TaN (tantalum nitride) (space group #109) by HSE06@PBE → calculated band gap 1.03 eV; vs experiment: TaN (ε, hexagonal B35): band gap = 0 eV (a metal, no gap)
LiAgGa2O4 (space group #156), superlattice with a 1 + 1 repeat by PBEsol → calculated band gap 0.00 eV
MoSe2 (molybdenum diselenide), isolated sheet, parallel-stacked bilayer, Se on top of Mo by PBE+D3(BJ) (remark: doubtful) → CBM depth below vacuum 3.95 eV
α-FeSO4 (space group Cmcm) by MACE-MPA-0 (machine-learned potential) → volume per atom 12.3 A^3/atom; vs experiment: FeSO4 (Pnma): volume = 11.81 Å³/atom (293 K, diffraction)
Hf2Mo2CN3 (space group #156) by PBE → volume per atom 11.2 A^3/atom
FeMnPdNi (space group #47) by PBEsol → mass density 9.235 g cm⁻³, mean nearest-neighbour distance 2.580 Å, a 3.611 Å, unit cell dimension b 3.686 Å, c 3.727 Å, mean bond length at the Mn site for 12-fold coordination 2.599 Å
BN, sheet, two layers, turned 180°, N over a hollow by LDA → CBM depth below vacuum 2.21 eV
CuAu-ordered GaP0.5As0.5 by GFN1-xTB (tight binding) → volume per atom 23.2 A^3/atom
ordered Mg0.5Zn0.5O (space group #156), superlattice with a 2 + 2 repeat by PBE → volume per atom 12.3 A^3/atom
ScSbSeTe2, isolated sheet by r²SCAN+rVV10 (remark: doubtful: it includes the strain energy of another functional's geometry) → ΔHf -0.74 eV/atom
Hf6AlSn (space group #200) by PET-OMat-S (machine-learned potential) → G_Hill 46.26 GPa, Young's modulus E in the Hill approximation 121.2 GPa, C11 194.4 GPa, C12 61.78 GPa, C44 36.23 GPa, frequency of the highest optical mode at Γ in the computed cell 227.7 cm-1
zinc-blende Si0.5Ge0.5, superlattice with a 1 + 1 repeat by PET-OMat-S (machine-learned potential) → volume per atom 22.0 A^3/atom
FeCo2 (space group #187) by PBE → volume per atom 11.1 A^3/atom
MgGeAsP (space group #81), superlattice with a 2 + 2 repeat by MACE-MPA-0 (machine-learned potential) → G_Hill 21.26 GPa, Young's modulus E in the Hill approximation 57.30 GPa, Hill-averaged Poisson ratio 0.347, isotropic aggregate VP 5.080 km s⁻¹, S-wave velocity of the polycrystalline material 2.457 km s⁻¹, Debye temperature from elastic constants 285.4 K
NbMoS4 (space group #187) by PBEsol (remark: doubtful) → density of states N(E) averaged over approximately EF ± 0.4 eV 0.359 states/eV per atom
Re3Ir (space group #139) by r2SCAN → volume per atom 14.6 A^3/atom
MnNiAs (space group Pmm2) by PBEsol → density of states N(E) averaged over approximately EF ± 0.4 eV 0.667 states/eV per atom, spin polarisation of the electronic states near the Fermi level -32.68 %, largest local magnetic moment (spin contribution) 2.919 Bohr magnetons
Hf2S2TeSe (space group #10), superlattice with a 2 + 2 repeat by r²SCAN+rVV10 → calculated band gap 0.00 eV
MoVS2Te2 (space group P3m1) by LAK → calculated band gap 0.00 eV
ZrSSe, isolated sheet, 180°-twisted bilayer, Se-on-S stacking by r2SCAN (remark: doubtful) → ionisation energy 5.91 eV
Ti2Cr2CN3 (space group #35), superlattice with a 2 + 2 repeat by LDA (remark: doubtful: it includes the strain energy of another functional's geometry) → ΔHf -1.27 eV/atom
Mg2Cu2SnSb (space group P-4m2), 1 + 1 superlattice by rev-vdW-DF2 → density of states N(E) averaged over approximately EF ± 0.4 eV 0.259 states/eV per atom
In2Te3, sheet, two layers, parallel, Te over Te by PBE+D3(BJ) → density of states N(E) averaged over approximately EF ± 0.2 eV 0.427 states/eV per atom, bilayer binding energy 0.240 J m⁻²
Tl2O (thallium(I) oxide), isolated sheet, parallel-stacked bilayer, Tl on top of O by PBEsol → CBM depth below vacuum 4.12 eV
Sr2SeSO6 (space group #2), superlattice with a 2 + 2 repeat by PBEsol → directionally averaged hole effective mass (harmonic mean) 2.573 m_e
Sr2Pd4As2SbP (space group #99), superlattice with a 1 + 1 repeat by MACE-MPA-0 (machine-learned potential) → compression modulus 73 GPa
Ta2SnSiC4 (space group #156), superlattice with a 1 + 1 repeat by SCAN (remark: doubtful: it includes the strain energy of another functional's geometry) → ΔHf 0.31 eV/atom
TiGeO4 (space group #119), superlattice with a 1 + 1 repeat by GW (G0W0@PBEsol) → calculated band gap 4.41 eV
HfNbVTiSi8 (space group #38), superlattice with a 2 + 2 repeat by PBEsol → mean bond length at the V site for 10-fold coordination 2.611 Å
ordered Hf1.5Zr1.5O (space group #149), superlattice with a 2 + 2 repeat by SevenNet-l3i5 (machine-learned potential) → ΔHf -1.37 eV/atom
Y2TaNbO8 (space group #2), superlattice with a 2 + 2 repeat by RPBE (remark: doubtful: it includes the strain energy of another functional's geometry) → ΔHf -3.11 eV/atom
In2GaAsPSb (space group Pc), 2 + 2 superlattice by PET-OMat-S (machine-learned potential) → volume per atom 28.7 A^3/atom